{"compound": "GeSi7", "space_group": "R3, No. 146", "method": "LDA", "remark": "without LO-TO splitting", "top zone-centre optical mode [cm-1]": 455}
{"compound": "CrTiZrN3 (chromium titanium zirconium nitride)", "space_group": "P3m1, No. 156", "method": "MACE-MPA-0 (machine-learned potential)", "cell volume per atom [Å³ per atom]": 10.0}
{"compound": "intermetallic LiAg2Cd", "space_group": "Fm-3m, No. 225", "method": "GGA-PBE", "remark": "without LO-TO splitting", "top zone-centre optical mode [cm-1]": 282}
{"compound": "zinkosite (O4SZn)", "system": "-1.6% [010] uniaxial strain", "method": "PET-OMAD-S+D3(BJ) (machine-learned potential)", "cell volume per atom [Å³ per atom]": 11.1, "experiment": "unstrained O4SZn (Pnma): volume 11.55 Å³/atom (diffraction)"}
{"compound": "α-Ti", "space_group": "P6_3/mmc, No. 194", "system": "+2.25% [0001] uniaxial strain", "method": "PET-OMAD-S (machine-learned potential)", "remark": "without LO-TO splitting", "top zone-centre optical mode [cm-1]": 196}
{"compound": "In7AlN8 (indium aluminum nitride)", "space_group": "Pm, No. 6", "system": "biaxial ε∥ = +0.5%, (001) plane", "method": "PET-OMAD-S (machine-learned potential)", "ΔE vs. the undeformed cell [meV atom⁻¹]": 0.571, "avg. in-plane stress (+ = tension) [GPa]": 1.247}
{"compound": "3R-MoSSe", "system": "uniaxially strained by +3% along [11-20], zero transverse strain", "method": "vdW-DF2", "remark": "without LO-TO splitting", "top zone-centre optical mode [cm-1]": 383, "experiment": "MoSSe (Janus 2H-type monolayer, P3m1): highest zone-centre phonon 441 cm⁻¹ (monolayer, 298 K, Raman)"}
{"compound": "BiSb3Se2Te4", "space_group": "Imm2, No. 44", "system": "under an applied pressure of 1.5 GPa", "method": "PET-MAD-S 1.6 (machine-learned potential)", "cell volume per atom [Å³ per atom]": 29.6}
{"compound": "intermetallic Mg2PrCu9", "space_group": "P6_3/mmc, No. 194", "method": "LDA", "total magnetic moment per atom [Bohr magnetons per atom]": 0.19}
{"compound": "GeN4SiSn", "space_group": "Pm, No. 6", "system": "biaxial ε∥ = +4.5%, (100) plane", "method": "GGA-PBE", "hole effective mass (harmonic mean over directions) [m_e]": 1.341, "ΔE vs. the undeformed cell [meV atom⁻¹]": 43.32, "avg. in-plane stress (+ = tension) [GPa]": 11.42}
{"compound": "CGePb2", "space_group": "R3m, No. 160", "method": "PET-OMAD-S (machine-learned potential)", "C44 [GPa]": 20.06}
{"compound": "CN3Ti4", "space_group": "Pm-3m, No. 221", "system": "under an applied pressure of 2.5 GPa", "method": "GFN1-xTB (tight binding)", "cell volume per atom [Å³ per atom]": 9.3}
{"compound": "Ru2Pt2GeSi3", "space_group": "Pm", "method": "GGA-PBE", "⟨dNN⟩ (Ru site, 10-fold coordination) [Å]": 2.673}
{"compound": "YGa3N4 (yttrium gallium nitride)", "space_group": "C2/m, No. 12", "method": "PET-OMat-S (machine-learned potential)", "cell volume per atom [Å³ per atom]": 11.4}
{"compound": "Zr5Si3", "space_group": "I4/mcm", "method": "optB88-vdW", "theoretical band gap Eg [eV]": 0.00, "experiment": "Zr5Si3 (P63/mcm): band gap 0 eV (a metal, no gap)"}
{"compound": "Al7As2P3Sb2", "space_group": "R3m, No. 160", "method": "SevenNet-0 (machine-learned potential)", "G_VRH [GPa]": 25.47, "Hill Young's modulus EH [GPa]": 67.74, "C11 [GPa]": 109.0, "C12 [GPa]": 48.59, "C13 [GPa]": 42.45, "C33 [GPa]": 111.9}